Simulation summary

* Zn₂MgO₃ (space group No. 11), Cd(Zn) center (site 2 of 2), 1 out of 8: DFT-PBEsol calculated widest gap near the Fermi level 1.498 eV, calculated gap between filled and empty levels 1.498 eV; vs experiment: Zn2MgO3 (alloy, P63mc): band gap 3.99 eV (film, optical transmission)
* NbScSi (space group No. 129): DFT-r2SCAN lattice constant a 3.898 Å, lattice constant c 7.343 Å, density 4.940 g/cm³, mean distance to the nearest neighbour 2.764 Å, mean distance from Sc to its 5 nearest neighbours 2.841 Å
* Al₅PdCo₄ (space group No. 123): WC density of states within about 0.2 eV of the Fermi level 0.372 states/eV per atom
* AlCo₂Mn (space group No. 225), Sn(Co) center, 1 out of 16: DFT-r2SCAN density of states within about 0.4 eV of the Fermi level 0.556 states/eV per atom, spin polarisation near the Fermi level 19.74 %, net spin moment of the cell 37.34 μB, largest spin moment on one atom 3.100 μB
* SnPt₆Co (space group No. 123), neutral Pt(Co) center, vs. pure elements, 32 atoms/cell: MACE-MPA-0 (machine-learned potential) formation energy 0.24 eV
* orthorhombic Cu₂GeSe₃ (space group No. 44), Cl(Se) center (next to 3 Cu and 1 Ge), 1 out of 15: SG4 (remark: doubtful: it includes the strain energy of another functional's geometry) substitution energy 0.26 eV
* PtSn₃S₄Se₄ (space group No. 156), neutral Sn(Se) center (site 4 of 4), vs. pure elements, 48 atoms/cell: DFT-HSE06 (remark: doubtful: it includes the strain energy of another functional's geometry) formation energy 1.72 eV
* Sn₈IrCoRu₂Ca₄ (space group No. 8): DFT-HSE06 (remark: doubtful: it includes the strain energy of another functional's geometry) formation energy -0.44 eV per atom